formula; space group; system; functional; remark; result; measured
AlB2-type YB2; -; +2% biaxial strain in the (0001) plane, other dimensions held; r2SCAN meta-GGA; without LO-TO splitting; highest phonon wavenumber at q = 0 (without LO–TO splitting) 587 cm^-1; -
Ca1 O2 Zn1; R3m; -; DFT (PBEsol); -; static dielectric constant 9.9; -
Ag1 Bi1 P2 Se6; -; freestanding sheet; HSE06+D3(BJ); doubtful; IP 6.37 eV; -
C4 Hf1 Si3; P3m1; -; GFN1-xTB (tight binding); -; "stiffness matrix element C33 319.7 GPa; stiffness matrix element C44 6.80 GPa; Poisson's ratio (Hill) 0.381"; -
Ag1 Na1 Se1; P4/nmm; -; MACE-MPA-0 (machine-learned potential); -; enthalpy of formation -0.64 eV per atom; -
O2 Sr1 Zn1; P3m1; at 0.5 GPa; CHGNet 0.3.0 (machine-learned potential); -; volume per atom 17.1 A^3/atom; O2 Sr1 Zn1 (Pnma) at ambient pressure: volume = 13.90 Å³/atom (diffraction)
Au1 In4; Ccce; -2% biaxial strain in the (010) plane; vdW-DF2; -; theoretical band gap Eg 0.00 eV; -
Mo1 Ru9; P-6m2; -0.5% biaxial strain in the (0001) plane; DFT (PBEsol); -; volume per atom 13.4 A^3/atom; -
Co1 Mn1 Sc12 Te4; P-62m; at 8 GPa; DFT (PBEsol); -; theoretical band gap Eg 0.00 eV; -
In2SeS; P-6m2; +3% biaxial strain in the (0001) plane, other dimensions held; PBE+D3(BJ); -; "energy relative to the unstrained structure 11.93 meV/atom; ⟨σ∥⟩ (tension positive) 2.438 GPa"; -
N1 Si1 Ti2; R-3m; +0.75% biaxial strain in the (11-20) plane; r2SCAN meta-GGA; -; "c-axis length 19.68 angstrom; ρ 4.520 g/cm³; average nearest-neighbor distance 2.240 angstrom; shortest bond length from Si to its first coordination sphere 2.721 angstrom; d_max from Si to its first coordination shell 2.996 angstrom; lattice strain Δd/d0 of the (11-20) planes -0.696 %"; -
Nb1 O6 Ti1 V1; Cm; -; revPBE; -; net magnetic moment μ 0.22 μB per atom; -
Pt1 Si1 Ti1; Pnma; +1.2% biaxial strain in the (100) plane; r2SCAN meta-GGA; -; volume per atom 15.0 A^3/atom; -
C2 Ga1 V1; P3m1; +3.6% biaxial strain in the (0001) plane; DFT (PBEsol); -; "unit-cell edge length a 3.516 angstrom; c-axis length 9.039 angstrom; ρ 4.966 g/cm³; average nearest-neighbor distance 1.983 angstrom"; -
Si11 Sn1; C222; -; r2SCAN meta-GGA; -; volume per atom 16.3 A^3/atom; -
GeS2-II; -; -1% biaxial strain in the (110) plane; DFT-LDA; -; conduction-band effective mass 0.63 m₀; -
L12 ScGa3; Pm-3m; -; optB86b-vdW; doubtful; "electronic density of states near the Fermi level (within about 0.2 eV) 0.459 states/eV per atom; avg. Fermi velocity vF 5.966 10⁵ m/s"; -
Al1 Ce3; P6_3/mmc; -; DFT (PBE); -; "unit-cell edge length a 6.703 angstrom; c-axis length 5.300 angstrom; ρ 7.203 g/cm³; average nearest-neighbor distance 3.027 angstrom"; a = 7.04, c = 5.45 Å (hexagonal), density = 6.342 g/cm³ (hexagonal, X-ray density)
Cu1 Na4 Tl3; P-4m2; -; DFT (PBE); -; "ρ 6.295 g/cm³; average nearest-neighbor distance 3.155 angstrom; unit-cell edge length a 5.108 angstrom; c-axis length 7.772 angstrom; ⟨dNN⟩ (Cu site, 8-fold coordination) 3.107 angstrom"; -
Ge1 Sb2 Se4; -; freestanding sheet; DFT (PBE); doubtful; CBM depth below vacuum 5.62 eV; -
Ga1 Mo1; P2_13; on the lattice of MoSi; LDA+SOC; -; electronic density of states near the Fermi level (within about 0.2 eV) 0.648 states/eV per atom; -
LaPd5; P6/mmm; -; rev-vdW-DF2; -; electronic density of states near the Fermi level (within about 0.2 eV) 0.820 states/eV per atom; -
Ca1 Mn1 Sn1; P4/nmm; -; WC; not the ground state; "electronic density of states near the Fermi level (within about 0.2 eV) 0.789 states/eV per atom; spin polarisation of the electronic states near the Fermi level -18.64 %; highest spin magnetic moment among all atomic sites 3.299 μB"; -
spinel Co2TiO4; Fd-3m; -; PET-OMat-S (machine-learned potential); -; "Hill-averaged shear modulus GH 58.76 GPa; polycrystalline Young's modulus (Hill) 157.4 GPa; stiffness matrix element C11 225.2 GPa; stiffness matrix element C12 132.6 GPa; stiffness matrix element C44 68.90 GPa; Poisson's ratio (Hill) 0.340"; -